First-principles data

Compound & Symmetry & System & Functional & Result & experiment \\
\hline
Ga$_{3}$In$_{2}$As$_{2}$Sb$_{3}$ & R3m & +0.5% (10$\bar{1}$0) biaxial strain & r²SCAN0 & calculated minimum direct band gap 0.462 eV; E$_{strain}$ 0.686 meV/atom; average of the two in-plane principal stresses (tension taken as positive) 0.733 GPa & - \\
Zn2Cd3S3Se2 & R3m & - & DFT-PBEsol & calculated minimum direct band gap 0.503 eV & - \\
CdZn3S2Se2 & Amm2 & on the lattice of MgZn3S2Se2 & GW (G0W0 from r²SCAN) & calculated minimum direct band gap 2.492 eV & - \\
Ag$_{5}$H$_{4}$F & R$\bar{3}$m & - & SCAN & calculated minimum direct band gap 0.431 eV & - \\
tetragonal SrHfO3 & I4/mcm & +1.5% biaxial strain in the (110) plane & mTASK & calculated minimum direct band gap 5.641 eV & SrHfO3 (Pnma): band gap 6.1 eV (film, spectroscopic ellipsometry) \\
GaInN$_{2}$ & P3m1 & -1% uniaxial strain parallel to [0001] & DFT-r2SCAN & calculated minimum direct band gap 0.721 eV & In0.5Ga0.5N (alloy, wurtzite, P63mc): band gap 1.75 eV (film, 295 K, optical absorption) \\
Cd$_{2}$MgSeSTe & Cm & +3% (001) biaxial strain & RS-DDH & calculated minimum direct band gap 2.153 eV & - \\
ScGa$_{5}$InN$_{7}$ & R3m & - & GW (G0W0 from r²SCAN) & calculated minimum direct band gap 2.000 eV & - \\